{"compound": "ordered In0.75Ga0.125Al0.125As", "space_group": "R3m", "method": "DFT (LDA)", "remark": "doubtful: it includes the strain energy of another functional's geometry", "E_f [eV per atom]": -0.24}
{"compound": "HfTiSi2S8", "space_group": "I-4m2", "system": "-1.5% uniaxial strain along [100]", "method": "PET-MAD-S 1.6 (machine-learned potential)", "E_strain [meV/atom]": 1.542, "uniaxial tensile stress (negative in compression) [GPa]": -1.664}
{"compound": "ordered Ga0.5Al0.5BN2", "space_group": "Amm2", "method": "WC", "calculated band-gap energy [eV]": 3.06}
{"compound": "Al7As2Sb5", "space_group": "R3m", "system": "-2% [11-20] uniaxial strain", "method": "PET-OMAD-S (machine-learned potential)", "remark": "without LO-TO splitting", "ω_max(Γ) [1/cm]": 352}
{"compound": "LaMnFeGe2", "space_group": "I-4m2", "system": "on the lattice of LaMnFeSi2", "method": "DFT (PBEsol)", "lowest zone-centre optic mode frequency (negative when imaginary) [1/cm]": 119.0}
{"compound": "MnFeNiGa", "space_group": "F-43m", "method": "DFT (PBEsol)", "second-order elastic constant C12 [GPa]": 183.2, "second-order elastic constant C44 [GPa]": 148.1, "max. atomic spin moment ms [Bohr magnetons]": 2.722, "Poisson's ratio (Voigt–Reuss–Hill average)": 0.317, "polycrystalline longitudinal elastic wave velocity vl [km/s]": 6.109, "shear sound speed (polycrystalline) [km/s]": 3.164}
{"compound": "LaLuScCd3", "space_group": "I4/mmm", "method": "DFT (PBEsol)", "density of electronic states g(E) within roughly 0.4 eV on either side of the Fermi level [states/eV per atom]": 0.956}
{"compound": "In2Pd3Zn", "space_group": "P4/mmm", "system": "in the unit cell of Mg2Pd3Zn", "method": "DFT (PBEsol)", "ρλ along the c-axis [10⁻¹⁶ Ω m²]": 11.32}
{"compound": "BaSiF6 (barium fluosilicate)", "space_group": "R-3m", "method": "DFT (r2SCAN)", "lowest zone-centre optic mode frequency (negative when imaginary) [1/cm]": -26.24}
{"compound": "CaPtN", "space_group": "P4_2/mmc", "method": "DFT (PBEsol)", "atomic volume [Å³ per atom]": 16.4}
{"compound": "RaSrO2", "space_group": "R-3m", "method": "r2SCAN+D3(BJ)", "highest zone-center phonon frequency of the computed cell [1/cm]": 408.3}
{"compound": "PtIr2Cu3", "space_group": "P-6m2", "system": "+2.25% (0001) biaxial strain", "method": "DFT (PBEsol)", "atomic volume [Å³ per atom]": 13.5}
{"compound": "CsLiZnO2", "space_group": "P3m1", "method": "DFT (r2SCAN)", "calculated band-gap energy [eV]": 2.44}
{"compound": "SnGeO4", "space_group": "I-4m2", "method": "PBEsol+D3(BJ)", "atomic volume [Å³ per atom]": 12.0}
{"compound": "sphalerite-type cadmium(II) selenide", "system": "ε = +3% along [111], all other strain components zero", "method": "MN15", "calculated band-gap energy [eV]": 2.33, "lab value": "unstrained CdSe (sphalerite, F-43m): band gap 1.7 eV (300 K, direct)"}
{"compound": "FeMn4", "space_group": "I4/m", "method": "MS-B86bl", "magnetic moment [μB/atom]": 0.00}
{"compound": "Ti4Cu3Hg", "space_group": "I4/mmm", "method": "BEEF-vdW", "E_f [eV per atom]": 0.07}
{"compound": "V4GaSnC2", "space_group": "P-6m2", "system": "on the lattice of V4GaGeC2", "method": "DFT (PBEsol)", "remark": "without LO-TO splitting", "ω_max(Γ) [1/cm]": 741}
{"compound": "ScKTe2", "space_group": "P-3m1", "method": "DFT (PBEsol)", "hole effective mass (harmonic mean over directions) [m0]": 0.258, "Voigt–Reuss–Hill shear modulus [GPa]": 19.35, "isotropic Young's modulus in the Voigt–Reuss–Hill (VRH) scheme [GPa]": 48.55, "second-order elastic constant C11 [GPa]": 58.54, "second-order elastic constant C12 [GPa]": 21.09}
{"compound": "AlB3N4", "space_group": "P-4m2", "system": "+1.2% biaxial strain in the (001) plane", "method": "DFT (LDA)", "E_strain [meV/atom]": 4.274, "average of the two in-plane principal stresses (tension taken as positive) [GPa]": 8.273}
{"compound": "Sr2AlNbO6 (strontium aluminum niobate)", "space_group": "Fm-3m", "system": "+1% (111) biaxial strain", "method": "DFT (PBEsol)", "atomic volume [Å³ per atom]": 11.9}
{"compound": "MgI2 (magnesium diiodide)", "space_group": "R-3m", "method": "HSE06+D3(BJ)", "calculated smallest direct gap [eV]": 4.664}
{"compound": "PtB (platinum monoboride)", "space_group": "Pnma", "method": "hybrid DFT (HSE06)", "density of electronic states g(E) within roughly 0.2 eV on either side of the Fermi level [states/eV per atom]": 0.133}
{"compound": "MgHfIrGa", "space_group": "F-43m", "method": "BLYP", "atomic volume [Å³ per atom]": 17.7}
{"compound": "rhombohedral BiAlO3", "space_group": "R3c", "method": "DFT (LDA)", "E_f [eV per atom]": -2.46}
{"compound": "ordered BaMg0.5Cd1.5Ge2", "space_group": "C222", "method": "vdW-DF-C09", "remark": "doubtful", "density of electronic states g(E) within roughly 0.2 eV on either side of the Fermi level [states/eV per atom]": 0.329}
{"compound": "rock-salt InN", "space_group": "Fm-3m", "method": "rev-vdW-DF2", "atomic volume [Å³ per atom]": 12.8, "lab value": "InN (P63mc): volume 15.39 Å³/atom (diffraction)"}
{"compound": "Ba2V3O9", "space_group": "P2_1", "system": "+0.75% [001] uniaxial strain", "method": "DFT (r2SCAN)", "atomic volume [Å³ per atom]": 15.0, "lab value": "unstrained Ba2V3O9 (P21): volume 14.70 Å³/atom (diffraction)"}
{"compound": "LiLa2AuO2Te2", "space_group": "P-4m2", "method": "DFT (PBEsol)", "atomic volume [Å³ per atom]": 20.9}
{"compound": "Cd3Zn3S2Te4", "space_group": "Cm", "system": "(001) biaxial strain, ε∥ = +1.5%, ε⊥ = 0", "method": "hybrid DFT (HSE06)", "mean nearest-neighbour distance [Å]": 2.574, "minimum first-shell distance around S [Å]": 2.392, "largest S–ligand distance in the first coordination shell [Å]": 2.690}
{"compound": "LaAuS2", "space_group": "R-3m", "method": "PET-MAD-S 1.6 (machine-learned potential)", "lowest zone-centre optic mode frequency (negative when imaginary) [1/cm]": 47.97}
{"compound": "Mg3NSb", "space_group": "Pm-3m", "system": "at 5 GPa", "method": "DFT (r2SCAN)", "lattice parameter along the a axis [Å]": 4.266, "calculated density [g/cm^3]": 4.462, "mean nearest-neighbour distance [Å]": 2.310, "minimum first-shell distance around N [Å]": 2.133, "largest N–ligand distance in the first coordination shell [Å]": 2.133, "dilatation ΔV/V [%]": -5.016}